DFT results

formula	space group	case	theory	remark	result	measured
MgGa2GeN4	#31	temperature: 300	HSE06	-	phonon thermal conductivity in the direction of highest conductivity at 300 K from HSE06 Boltzmann transport calculations 96.78 W/m·K; isotopically pure mean κL at 300 K (HSE06, BTE) 101.60 W/m·K; τ_4ph⁻¹/τ_tot⁻¹ for heat-carrying phonons at T = 300 K (HSE06, Boltzmann equation) 2.5 %; Λ50 at 300 K (phonon BTE, HSE06) 454.2 nm; HSE06 lattice thermal conductivity in the a direction at 300 K from the phonon BTE 95.37 W/m·K; HSE06 phonon thermal conductivity in the b direction at 300 K from Boltzmann transport theory 91.40 W/m·K	-
Lu5AlTeO12	C2	temperature: 300	HSE06	-	phonon thermal conductivity in the direction of highest conductivity at 300 K from HSE06 Boltzmann transport calculations 9.69 W/m·K; isotopically pure mean κL at 300 K (HSE06, BTE) 8.63 W/m·K; τ_4ph⁻¹/τ_tot⁻¹ for heat-carrying phonons at T = 300 K (HSE06, Boltzmann equation) 3.3 %; Λ50 at 300 K (phonon BTE, HSE06) 78.6 nm; HSE06 lattice thermal conductivity in the a direction at 300 K from the phonon BTE 7.82 W/m·K; HSE06 phonon thermal conductivity in the b direction at 300 K from Boltzmann transport theory 9.69 W/m·K	-
β-Y2Si2O7	#12	temperature: 300	HSE06	-	phonon thermal conductivity in the direction of highest conductivity at 300 K from HSE06 Boltzmann transport calculations 11.50 W/m·K; isotopically pure mean κL at 300 K (HSE06, BTE) 9.32 W/m·K; τ_4ph⁻¹/τ_tot⁻¹ for heat-carrying phonons at T = 300 K (HSE06, Boltzmann equation) 14.3 %; Λ50 at 300 K (phonon BTE, HSE06) 46.8 nm; HSE06 lattice thermal conductivity in the a direction at 300 K from the phonon BTE 11.49 W/m·K; HSE06 phonon thermal conductivity in the b direction at 300 K from Boltzmann transport theory 7.18 W/m·K	thermal conductivity = 6.5 W/(m K) (polycrystal, 295 K, TDTR on single grains)
K7Ba5Cu7O12	#8	temperature: 300	HSE06	-	phonon thermal conductivity in the direction of highest conductivity at 300 K from HSE06 Boltzmann transport calculations 1.53 W/m·K; isotopically pure mean κL at 300 K (HSE06, BTE) 1.47 W/m·K; τ_4ph⁻¹/τ_tot⁻¹ for heat-carrying phonons at T = 300 K (HSE06, Boltzmann equation) 8.8 %; Λ50 at 300 K (phonon BTE, HSE06) 34.8 nm; HSE06 lattice thermal conductivity in the a direction at 300 K from the phonon BTE 1.37 W/m·K; HSE06 phonon thermal conductivity in the b direction at 300 K from Boltzmann transport theory 1.53 W/m·K	-
Ni(BrO3)2	P3	temperature: 300	HSE06	without scattering by spins	phonon thermal conductivity in the direction of highest conductivity at 300 K from HSE06 Boltzmann transport calculations 1.29 W/m·K; isotopically pure mean κL at 300 K (HSE06, BTE) 1.07 W/m·K; HSE06 lattice thermal conductivity in the a direction at 300 K from the phonon BTE 1.29 W/m·K; HSE06 phonon thermal conductivity in the b direction at 300 K from Boltzmann transport theory 1.29 W/m·K; BTE-predicted c-direction phonon thermal conductivity κph at 300 K in HSE06 0.63 W/m·K	-
ordered Mg0.5Hg0.5SiAs2	#82	temperature: 300, grain: 50	HSE06	-	phonon thermal conductivity in the direction of highest conductivity at 300 K from HSE06 Boltzmann transport calculations 4.65 W/m·K; isotopically pure mean κL at 300 K (HSE06, BTE) 4.52 W/m·K; τ_4ph⁻¹/τ_tot⁻¹ for heat-carrying phonons at T = 300 K (HSE06, Boltzmann equation) 20.3 %; Λ50 at 300 K (phonon BTE, HSE06) 172.0 nm; HSE06 lattice thermal conductivity in the a direction at 300 K from the phonon BTE 4.65 W/m·K; HSE06 phonon thermal conductivity in the b direction at 300 K from Boltzmann transport theory 4.65 W/m·K	-
Sn2Ge	P42/ncm	temperature: 300	HSE06	-	phonon thermal conductivity in the direction of highest conductivity at 300 K from HSE06 Boltzmann transport calculations 17.69 W/m·K; isotopically pure mean κL at 300 K (HSE06, BTE) 17.51 W/m·K; τ_4ph⁻¹/τ_tot⁻¹ for heat-carrying phonons at T = 300 K (HSE06, Boltzmann equation) 10.9 %; Λ50 at 300 K (phonon BTE, HSE06) 637.3 nm; HSE06 lattice thermal conductivity in the a direction at 300 K from the phonon BTE 17.69 W/m·K; HSE06 phonon thermal conductivity in the b direction at 300 K from Boltzmann transport theory 17.69 W/m·K	-
ZnBe7O8	P-4m2	temperature: 300	HSE06	-	phonon thermal conductivity in the direction of highest conductivity at 300 K from HSE06 Boltzmann transport calculations 118.75 W/m·K; isotopically pure mean κL at 300 K (HSE06, BTE) 90.05 W/m·K; τ_4ph⁻¹/τ_tot⁻¹ for heat-carrying phonons at T = 300 K (HSE06, Boltzmann equation) 3.8 %; Λ50 at 300 K (phonon BTE, HSE06) 53.8 nm; HSE06 lattice thermal conductivity in the a direction at 300 K from the phonon BTE 118.75 W/m·K; HSE06 phonon thermal conductivity in the b direction at 300 K from Boltzmann transport theory 118.75 W/m·K	-